Calculated properties

As measured, ZnTe (zinc blende, F-43m) has a highest zone-centre phonon of 177 cm⁻¹ (single crystal, 300 K, off-resonance Raman). With LDA+U+SOC, we obtain for ZnTe in P4_2/mnm, tetragonal (remark: without LO-TO splitting) a top optical phonon of 205 cm⁻¹.
Calculations on CdLi2SiTe4 in I-42m, tetragonal with DFT (PBEsol) (remark: without LO-TO splitting) yield a top optical phonon of 377 cm⁻¹.
Calculations on TiHfTe4 in P2/m, monoclinic (at 1.5 GPa) with HSE06+D3(BJ) (remark: without LO-TO splitting) yield a top optical phonon of 284 cm⁻¹.
With PET-OMAD-S (machine-learned potential), we obtain for NiCoHfSi3 in R3m, rhombohedral (remark: without LO-TO splitting) a top optical phonon of 346 cm⁻¹.
Calculations on TaLuO4 in P2/c, monoclinic (+2.4% uniaxial strain along [010], other dimensions held) with DFT (r2SCAN) (remark: without LO-TO splitting) yield a top optical phonon of 818 cm⁻¹.
With DFT (PBEsol), we obtain for GeSiO4 in Cmmm, orthorhombic (at 4 GPa) (remark: without LO-TO splitting) a top optical phonon of 891 cm⁻¹.
With PET-OMat-S (machine-learned potential), we obtain for Pd2Zr in Fddd, orthorhombic (remark: without LO-TO splitting) a top optical phonon of 194 cm⁻¹.
With DFT (PBEsol), we obtain for ZnBa2Ge in R3m, rhombohedral (remark: without LO-TO splitting) a top optical phonon of 214 cm⁻¹.
Calculations on Bi3AsS6 in R3m, rhombohedral with rVV10 (remark: without LO-TO splitting) yield a top optical phonon of 265 cm⁻¹.
With DFT (PBEsol), we obtain for Ta2O5 in Pbam (remark: without LO-TO splitting) a top optical phonon of 1008 cm⁻¹.
Calculations on Cd2LiNaI6 in Cm, monoclinic with DFT (PBEsol) (remark: without LO-TO splitting) yield a top optical phonon of 209 cm⁻¹.
Calculations on Mo2TiSi2C5 in R3m, rhombohedral (+1% biaxial strain in the (0001) plane) with PET-OMAD-S (machine-learned potential) (remark: without LO-TO splitting) yield a top optical phonon of 782 cm⁻¹.
Calculations on MgHg3S4 in P-43m with PET-OMAD-S (machine-learned potential) (remark: without LO-TO splitting) yield a top optical phonon of 327 cm⁻¹.
Calculations on Tl2MgSe4 in P-42m, tetragonal with DFT (r2SCAN) (remark: without LO-TO splitting) yield a top optical phonon of 289 cm⁻¹.
With hybrid DFT (HSE06), we obtain for ilmenite-type NbNaO3 (remark: without LO-TO splitting) a top optical phonon of 814 cm⁻¹.
Calculations on CdCaO2 in R-3m, rhombohedral with DFT (r2SCAN) (remark: without LO-TO splitting) yield a top optical phonon of 468 cm⁻¹.
With hybrid DFT (HSE06), we obtain for Ga2Y4O in I4/mmm, tetragonal (remark: without LO-TO splitting) a top optical phonon of 461 cm⁻¹.
When BeSe (F-43m) is measured, the highest zone-centre phonon is 501 cm⁻¹ (film, Raman scattering). With DFT (r2SCAN), we obtain for zinc-blende BeSe in F-43m, cubic (+1% biaxial strain in the (001) plane) (remark: without LO-TO splitting) a top optical phonon of 489 cm⁻¹.
Calculations on MnIn2S2Se2 in P1 (on the lattice of MnGa2S2Se2) with DFT (PBEsol) (remark: without LO-TO splitting) yield a top optical phonon of 338 cm⁻¹.
Calculations on BeCaBaSb2 in Cmc2_1, orthorhombic (at 2 GPa) with N12 (remark: without LO-TO splitting) yield a top optical phonon of 392 cm⁻¹.
Calculations on AgCuHgGeS4 in I-4 with DFT (PBEsol) (remark: without LO-TO splitting) yield a top optical phonon of 361 cm⁻¹.
Calculations on In2AuNi in R3m, rhombohedral (on the lattice of NiAuAg2) with DFT (r2SCAN) (remark: without LO-TO splitting) yield a top optical phonon of 276 cm⁻¹.
With vdW-DF2, we obtain for tetrataenite (FeNi) (+1% biaxial strain in the (110) plane) (remark: without LO-TO splitting) a top optical phonon of 250 cm⁻¹.
Calculations on Hg6BeSe5Te2 in R3m, rhombohedral with DFT (r2SCAN) (remark: without LO-TO splitting) yield a top optical phonon of 511 cm⁻¹.
Calculations on Zr6PtSb2 in P-62m (+1.2% biaxial strain in the (11-20) plane) with DFT (PBEsol) (remark: without LO-TO splitting) yield a top optical phonon of 222 cm⁻¹.
With DFT (PBEsol), we obtain for Al3RhZr3Ge2 in P-62m, hexagonal (remark: without LO-TO splitting) a top optical phonon of 381 cm⁻¹.
With DFT (PBEsol), we obtain for Au3Ca2 in P-3m1, trigonal (remark: without LO-TO splitting) a top optical phonon of 199 cm⁻¹.
Calculations on Hg8S6SeTe in R3m, rhombohedral with Stillinger-Weber (force field) (remark: without LO-TO splitting) yield a top optical phonon of 344 cm⁻¹.
Calculations on PtZrY in P4/nmm, tetragonal with hybrid DFT (HSE06) (remark: without LO-TO splitting) yield a top optical phonon of 236 cm⁻¹.
With hybrid DFT (HSE06), we obtain for half-Heusler TiPtGe in F-43m (+2% uniaxial strain along [001], other dimensions held) (remark: without LO-TO splitting) a top optical phonon of 244 cm⁻¹.
Calculations on HfPt3S8 in P-3m1 with r²SCAN+rVV10 (remark: without LO-TO splitting) yield a top optical phonon of 344 cm⁻¹.
With DFT (PBEsol), we obtain for Ga4AsSb3 in I-42m, tetragonal (remark: without LO-TO splitting) a top optical phonon of 240 cm⁻¹.